First-principles data

compound	symmetry	system	lab value	functional	remark	result
W3Cu2Al3	P3m1	-	-	hybrid DFT (HSE06)	-	computed band-gap energy 0.00 eV
Cd2PbS2Te	P3m1	-	-	hybrid DFT (HSE06)	-	computed minimum vertical band gap 1.217 eV; harmonic mean of the directional hole effective masses 0.348 m₀
ordered Zr0.5Ti0.5Te2	C2/m	pressure: 1 GPa	-	LDA (VWN)	-	near-Fermi-level density of states (DOS, window half-width ≈ 0.2 eV) 0.409 states/eV per atom
4H-ZnS	-	uniaxial [11-20] strain of +1.2%	unstrained ZnS (F-43m): highest zone-centre phonon = 277 cm⁻¹ (Raman scattering at room temperature)	DFT (r2SCAN)	without LO-TO splitting	highest phonon wavenumber at q = 0 (without LO–TO splitting) 339 cm^-1
Na2TlGaSe6	Cm	-	-	DFT (r2SCAN)	-	formation energy -0.48 eV atom⁻¹
CaRuO4	I41/a	-	-	DFT (PBEsol)	-	lowest optical phonon frequency at Γ (imaginary shown as negative) 41.89 cm^-1
HfZrS2Te2	P-3m1	-	-	DFT (LDA)	-	near-Fermi-level density of states (DOS, window half-width ≈ 0.2 eV) 0.337 states/eV per atom; GH 29.16 GPa; VRH Young's modulus 70.71 GPa; second-order elastic constant C11 109.8 GPa; second-order elastic constant C12 21.48 GPa; second-order elastic constant C13 14.27 GPa
RbKMg2As2	P4mm	-	-	PBEsol+D3(BJ)	-	harmonic mean of the directional hole effective masses 0.581 m₀
AlBiO3	C2/m	-	-	r2SCAN+D3(BJ)	-	formation energy -2.27 eV atom⁻¹
NbPtAl2	P4/mmm	+1.5% uniaxial strain along [001]	-	SCAN	doubtful: it relaxed to a cell whose proportions differ from the given one's by over 8%	volume 15.3 Å3/atom
CaZnAl2	R-3m	-	-	DFT (PBEsol)	-	Debye temperature from elastic constants 378.6 K
Ag2CdHfSe2Te2	Fmm2	-	-	DFT (PBEsol)	-	lowest optical phonon frequency at Γ (imaginary shown as negative) 23.17 cm^-1